compound, space group, theory, remark, cell volume per atom [Å³ per atom], measured
rhombohedral CoPdNi5, No. 160, PET-OMat-S (machine-learned potential), -, 11.6, -
tetragonal BaMg2AuAg, No. 107, r2SCAN meta-GGA, -, 25.9, -
Cu2SnCl6, R-3, vdW-DF-cx, -, 22.3, -
tetragonal Sr2IrPtSi2, No. 115, r2SCAN meta-GGA, -, 24.6, -
chalcopyrite CdSiAs2, I-42d, mBEEF, -, 23.9, -
orthorhombic ZrW2MoSe8, No. 25, GFN1-xTB (tight binding), doubtful: it relaxed to a cell whose proportions differ from the given one's by over 8%, 20.3, -
tetragonal Mg3TiNi4, No. 123, r2SCAN meta-GGA, -, 13.8, -
CaF2-type platinum dialuminide, -, GGA-PBEsol, -, 17.1, volume 17.20 Å³/atom (diffraction)
Cu2In2SiGeSe8, C2, HSE06 hybrid DFT, -, 25.8, -
rhombohedral Li2CaAg2P2, No. 166, SevenNet-l3i5 (machine-learned potential), -, 17.7, -
cubic CaCu3Si4O12, No. 204, r2SCAN meta-GGA, -, 8.3, -
cubic cesium sodium yttrium chloride (Cs2NaYCl6), No. 225, SevenNet-0 (machine-learned potential), -, 32.5, volume 30.97 Å³/atom (diffraction)
Mg3WRh4, I4/mmm, GGA-PBEsol, -, 14.6, -
orthorhombic Ag4AlGa, No. 26, r2SCAN meta-GGA, -, 16.7, -
monoclinic Zr4Pd4SnGeSi2, No. 6, r²SCAN0, -, 19.2, -
monoclinic CaMgNbN3, No. 5, TPSS, -, 14.1, -
TiMnSb, Pnma, GGA-PBEsol, -, 16.6, -
rhombohedral Sc2Ru3Ni, No. 166, GGA-PBEsol, -, 15.2, -
tetragonal Rb2KTcO4, No. 82, r2SCAN meta-GGA, -, 20.1, -
orthorhombic TiV2C2, No. 71, MACE-MPA-0 (machine-learned potential), -, 11.1, -
cubic Li2CaGe, No. 225, GGA-PBEsol, -, 17.7, -
Zr4PtIn2Ga, I4/mmm, GGA-PBEsol, -, 19.6, -
WRhPt, I4mm, r2SCAN meta-GGA, -, 14.9, -
triclinic Hf2Pt2ZnCd, No. 2, PET-OMat-S (machine-learned potential), -, 18.2, -
MnNiCu2, I4/mmm, MACE-MPA-0 (machine-learned potential), -, 12.2, -
orthorhombic Hf4InAlN2, No. 38, GGA-PBEsol, -, 15.9, -
orthorhombic Ca2TeF2, No. 69, HSE06 hybrid DFT, -, 19.7, -
trigonal RbCrVCl6, No. 149, HSE06 hybrid DFT, -, 28.6, -
monoclinic MoVPt2Se8, No. 3, r²SCAN+rVV10, doubtful, 21.6, -
monoclinic TiPd2Au4, No. 12, EAM (force field), -, 16.6, -
trigonal BaMg2PNO8, No. 143, r2SCAN meta-GGA, -, 14.3, -
ZnHg3SSeTe2, Fmm2, r2SCAN meta-GGA, -, 29.7, -